Computed values

r2SCAN+rVV10 predicts that 1T-Sc2CCl2 has a total (electronic + ionic) dielectric constant of 20.1.
Experimentally, MoO3 (Pnma) has a static permittivity of 20 (300 K, average over directions). r2SCAN+rVV10 predicts that beta′-MoO3 has a total (electronic + ionic) dielectric constant of 18.6.
r²SCAN gives Sm3NbO7 [C222_1, No. 20] a total (electronic + ionic) dielectric constant of 29.7.
Experimentally, KSCN (Pbcm) has a static permittivity of 7.9 (295 K, dielectric measurement at 2 MHz). r²SCAN gives KSCN [Ima2, No. 46] a total (electronic + ionic) dielectric constant of 6.9.